We ran r2SCAN+rVV10 on NaLi2Cu2S3 in P-3m1, No. 164 and found that its formation enthalpy is -0.89 eV/atom. We ran r2SCAN meta-GGA on Na3Pd4P in P4/mmm and found that its formation enthalpy is -0.21 eV/atom. We ran r2SCAN meta-GGA on LiCdGa4 in P-6m2, No. 187 and found that its formation enthalpy is -0.10 eV/atom. When LaY2IrCl3 in P21/m, No. 11 is calculated with r2SCAN meta-GGA, the formation enthalpy is -1.86 eV/atom. We ran HSE06+D3 on AlHS in P3m1, No. 156 and found that its formation enthalpy is -0.62 eV/atom. We ran DFT-LDA on TaWAs4 in Cm, No. 8 and found that its formation enthalpy is -0.33 eV/atom. When Sc(SCN)2Cl in C2/m, No. 12 is calculated with r2SCAN+D4, the formation enthalpy is -0.67 eV/atom. When K2SnSe3 in Cmce, No. 64 is calculated with r2SCAN+rVV10, the formation enthalpy is -1.05 eV/atom. When NiCrO4 (nickel chromate) in Cmmm, No. 65 is calculated with r2SCAN meta-GGA, the formation enthalpy is -1.49 eV/atom. We ran r2SCAN+rVV10 on CsLi(N3)2 in I-42d and found that its formation enthalpy is -0.22 eV/atom. We ran r2SCAN+rVV10 on RbKGe2Cl6 in P21/c, No. 14 and found that its formation enthalpy is -1.55 eV/atom. We ran r2SCAN meta-GGA on AcScO3 in Pnma and found that its formation enthalpy is -3.82 eV/atom. When Pt3P2S8 in P-3m1, No. 164 is calculated with r2SCAN+D4, the formation enthalpy is -0.37 eV/atom. We ran r2SCAN+rVV10 on AgSbP2Se6 in P21 and found that its formation enthalpy is -0.17 eV/atom. When Ta4Ir5Sb5 in I-4, No. 82 (NSP calculation) is calculated with HSE06 hybrid DFT, the formation enthalpy is -0.69 eV/atom. When TlCdCl3 (thallium cadmium chloride) in Pnma, No. 62 is calculated with r2SCAN+rVV10, the formation enthalpy is -1.38 eV/atom. We ran r2SCAN meta-GGA on YbGa in Pm-3m and found that its formation enthalpy is -0.61 eV/atom. When CeMn2B6 in Immm, No. 71 is calculated with DFT (PBE), the formation enthalpy is -0.61 eV/atom. We ran r2SCAN+rVV10 on K5Sb2Br in I4/mcm, No. 140 and found that its formation enthalpy is -0.86 eV/atom. When Cs2KLuF6 in Fm-3m, No. 225 is calculated with r2SCAN+rVV10, the formation enthalpy is -3.63 eV/atom. We ran r2SCAN meta-GGA on K2NbO3(OH) in Pm, No. 6 and found that its formation enthalpy is -2.27 eV/atom. We ran r2SCAN meta-GGA on BaSr3Pb3Si in Imm2, No. 44 and found that its formation enthalpy is -0.65 eV/atom. We ran DFT (PBEsol) on La3TlN in Pm-3m, No. 221 and found that its formation enthalpy is -0.89 eV/atom. We ran r2SCAN+rVV10 on Cs2AuF in R-3m, No. 166 and found that its formation enthalpy is -1.54 eV/atom. When NaLiZnBr4 in I-4, No. 82 is calculated with r2SCAN+rVV10, the formation enthalpy is -1.41 eV/atom. We ran HSE06 hybrid DFT on zinc silicate phase II and found that its formation enthalpy is -2.15 eV/atom. In the lab, Zn2SiO4 (R-3) shows a formation enthalpy of -1643 kJ/mol (298 K, Kubaschewski's thermochemical tables). When kononovite (NaMg(SO4)F) is calculated with r2SCAN meta-GGA, the formation enthalpy is -2.40 eV/atom. We ran r2SCAN+rVV10 on CaBeF4 (calcium fluoroberyllate) in I41/amd, No. 141 and found that its formation enthalpy is -3.94 eV/atom. When Li5VOF5 in P4/mmm, No. 123 is calculated with HSE06 hybrid DFT, the formation enthalpy is -2.92 eV/atom. We ran r2SCAN+rVV10 on Pt3Tl2Pb in P6/mmm, No. 191 and found that its formation enthalpy is -0.09 eV/atom. We ran r2SCAN+rVV10 on NaLi3S2 in P4/nmm and found that its formation enthalpy is -1.46 eV/atom. We ran DFT (PBE) on PtAlSi in Pnma, No. 62 and found that its formation enthalpy is -0.73 eV/atom.